First-principles data

monoclinic ordered Pt3Si0.25Ge0.75 in Cm, monoclinic; PET-OMat-S (machine-learned potential); E_form -0.36 eV per atom
tetragonal Fe5PtPd3Ni in P4mm, tetragonal; r2SCAN+rVV10 (remark: doubtful: it includes the strain energy of another functional's geometry); E_form -0.14 eV per atom
Ta5Ga3 in I4/mcm; HSE (remark: doubtful: it includes the strain energy of another functional's geometry); E_form -0.36 eV per atom [measured: formation enthalpy -226.4 kJ/mol, or -0.2933 eV/atom (powder, direct synthesis calorimetry at 1373 K)]
monoclinic Cd5STeSe3 in Cm, monoclinic; PET-MAD-S 1.6 (machine-learned potential); E_form -0.62 eV per atom
tetragonal FeCo2Al3 in P4/mmm, tetragonal; OFR2 (remark: doubtful: it includes the strain energy of another functional's geometry); E_form -0.51 eV per atom
tetragonal ordered In0.8Al0.2N in I-4m2, tetragonal; GGA-PBEsol; E_form -0.24 eV per atom
Ti2Nb2CN3 in C2/m; PET-OMat-S (machine-learned potential); E_form -1.20 eV per atom
triclinic Co3Rh5Zn4B4 in P1, triclinic; PET-OMat-S (machine-learned potential); E_form -0.31 eV per atom
rhombohedral IrCu3 in R-3m, rhombohedral; r2SCAN+SOC (remark: doubtful: it includes the strain energy of another functional's geometry); E_form 0.05 eV per atom
orthorhombic Al6S2OSe6 in Imm2, orthorhombic; HSE; E_form -1.23 eV per atom
Sc4P2SbAsO16 in Immm; HSE; E_form -2.46 eV per atom
orthorhombic Li2PbS2Se in Cmc21, orthorhombic; GGA-PBEsol; E_form -0.69 eV per atom
orthorhombic InGaSSe in Pmn21, orthorhombic; PBEsol+D3 (remark: doubtful: it includes the strain energy of another functional's geometry); E_form -0.59 eV per atom
tetragonal SrPd4Bi2 in I4/mcm, tetragonal; LDA (remark: doubtful: it includes the strain energy of another functional's geometry); E_form -0.48 eV per atom
Mn2Rh3Ge in Cmmm; r²SCAN; E_form -0.56 eV per atom
fcc ruthenium monohydride; OFR2 (remark: doubtful: it includes the strain energy of another functional's geometry); E_form 0.13 eV per atom
monoclinic Ta2Nb2C5 in Cm, monoclinic; LAK (remark: doubtful: it includes the strain energy of another functional's geometry); E_form -0.19 eV per atom
monoclinic ordered Ag2Al0.25Ga0.75 in Cm, monoclinic; PET-MAD-S 1.6 (machine-learned potential); E_form 0.02 eV per atom
tetragonal AuCu4Mg4 in I4/mmm, tetragonal; r2SCAN+SOC (remark: doubtful: it includes the strain energy of another functional's geometry); E_form -0.12 eV per atom
hexagonal Y2ScGa3O9 in P63, hexagonal; MACE-MPA-0 (machine-learned potential); E_form -2.88 eV per atom
tetragonal BaPt2Al2 in P4/nmm, tetragonal; PBEsol+SOC (remark: doubtful: it includes the strain energy of another functional's geometry); E_form -0.84 eV per atom
rhombohedral VP2S6 in R3, rhombohedral; rVV10; E_form -0.49 eV per atom
monoclinic TiSn2S2Se4 in C2/m, monoclinic; r2SCAN+D3(BJ); E_form -0.72 eV per atom
orthorhombic Cu3Ag2Zn in Cmmm, orthorhombic; MACE-MPA-0 (machine-learned potential); E_form 0.04 eV per atom
monoclinic HfTiMo2N4 in C2/m, monoclinic; HSE (remark: doubtful: it includes the strain energy of another functional's geometry); E_form -0.90 eV per atom
Ta2WVS8 in Pmm2; HSE06+D3(BJ) (remark: doubtful: it includes the strain energy of another functional's geometry); E_form -1.17 eV per atom
hexagonal calcium nitride chloride (Ca2NCl) in P63/mmc, hexagonal; GGA-PBEsol; E_form -1.67 eV per atom
tetragonal ordered Cd0.2Hg0.8Se in I-4, tetragonal; PET-OMAD-S (machine-learned potential); E_form -0.27 eV per atom
tetragonal ZrTa2Al4 in I4/mmm, tetragonal; GGA-PBEsol; E_form -0.36 eV per atom
orthorhombic La4Cu4As3P in Imm2, orthorhombic; r²SCAN; E_form -1.09 eV per atom
MgZr3Ir2NiGa2 in Amm2; optB88-vdW (remark: doubtful: it includes the strain energy of another functional's geometry); E_form -0.72 eV per atom
BaCo2F6 in P-31m; r2SCAN+rVV10 (remark: doubtful: it includes the strain energy of another functional's geometry); E_form -2.88 eV per atom